First-principles data

compound	space group	case	measured	functional	remark	result
ordered Si0.75Ge0.25C	Pm-3m, No. 221	-	-	DFT-PBE	-	density 4.766 g/cm³; mean distance to the nearest neighbour 2.074 Å; lattice constant a 4.148 Å; mean distance from Ge to its 6 nearest neighbours 2.074 Å; mean distance from Si to its 6 nearest neighbours 2.074 Å
ordered Hg0.8Zn0.2Se	R3m, No. 160	-	-	Stillinger-Weber (force field)	-	shear modulus (Hill average) 19.85 GPa; Young's modulus (Hill average) 53.12 GPa; elastic constant C11 87.38 GPa; elastic constant C12 42.71 GPa; elastic constant C13 37.46 GPa; elastic constant C33 82.37 GPa
mercuric telluride(110) surface	F-43m, No. 216	7.0 Å thin film	-	DFT-PBE	-	surface energy 0.14 J/m2
indium gallium aluminum nitride (InGaAl2N4)	Cm, No. 8	(010) slab, 6.5 Å thin film	-	PBE0@PBE	-	theoretical smallest direct gap 3.384 eV
BiSbTe3	-	sheet	-	r²SCAN+rVV10	doubtful	ionization energy 4.52 eV
bcc indium metal(111) surface	-	7.7 Å thin film	-	DFT-PBE	-	mean distance to the nearest neighbour 3.169 Å; distance between the film's outermost nuclei 6.338 Å; shortest distance between two atoms 3.169 Å
WSSe	P-3m1, No. 164	freestanding sheet, 1 ML	-	vdW-DF-cx	doubtful	ionization energy 5.18 eV
ordered Cd0.5Mg0.5Te(11-20) surface	P3m1, No. 156	7.0 Å thin film	-	DFT-PBE	-	surface energy 0.24 J/m2
Sb2SSeTe	R3m, No. 160	freestanding sheet, 1 ML	-	DFT (LDA)	-	cleavage energy 0.42 J/m2
beta-Y2Si2O7	C2/m	neutral Y interstitial, 33-atom cell	-	DFT-PBEsol	-	largest shift of a host atom 0.683 Å
ordered In0.25Ga0.75Se	Cm, No. 8	freestanding sheet, layer count 2	-	r²SCAN+D3(BJ)	doubtful	electron affinity 4.10 eV
ε-SnAg3	-	-	volume = 18.49 Å³/atom (diffraction)	PET-OMat-S (machine-learned potential)	-	volume 19.5 Å³/atom
ordered Mo0.5W0.5Te2	P-6m2, No. 187	-	-	rev-vdW-DF2	-	lattice constant a 3.535 Å; lattice constant c 14.09 Å
Cs2HF	R-3m, No. 166	-	-	HSE06@PBE	-	theoretical smallest direct gap 4.537 eV
GeSiO4	Cmmm	(010) surface, 9.2 Å film	-	DFT-PBE	-	ionization energy 7.38 eV
monoclinic hafnium dioxide(010) surface	P2_1/c, No. 14	10.3 Å thin film	bulk HfO2 (monoclinic, P21/c): smallest direct gap = 5.61 eV (powder, 300 K, diffuse reflectance)	PBE0@PBE	-	theoretical smallest direct gap 4.010 eV
monoclinic YLiO2(010) surface	P2_1/c, No. 14	15.2 Å thin film	-	DFT-PBE	-	electron affinity 1.48 eV
ordered Hf0.5Ti0.5S2	P2/m, No. 10	freestanding sheet, 1 ML	-	DFT-r2SCAN	doubtful: it includes the strain energy of another functional's geometry	formation energy -1.63 eV/atom
Li2ClF(110) surface	P4/mmm, No. 123	4.8 Å thin film	-	r²SCAN+D3(BJ)	doubtful: it includes the strain energy of another functional's geometry	surface energy 0.13 J/m2
Al2In4As5Sb	P1, No. 1	Sn-for-Al substitution (Sn(Al)) (site 1 of 2), sublattice concentration 1/4	-	rSCAN	doubtful: it includes the strain energy of another functional's geometry	substitution energy 1.31 eV
calcium aluminum silicide (CaAl2Si2)	P-3m1, No. 164	(11-20) slab, 4.2 Å thin film	-	DFT-PBE	-	ionization energy 4.40 eV
yttrium monoaluminate(11-20) surface	R-3c, No. 167	5.3 Å thin film	-	PBE0@PBE	-	ionization energy 7.91 eV
ordered MoS0.75Te1.25	-	freestanding sheet	-	DFT-PBEsol	-	lattice constant a 3.293 Å; lattice constant b 6.003 Å; height between the outermost atoms 10.94 Å
niobium tungsten sulfide (NbWS4)	P-6m2, No. 187	-	-	vdW-DF-cx	-	density of states within about 0.4 eV of the Fermi level 0.363 states/eV per atom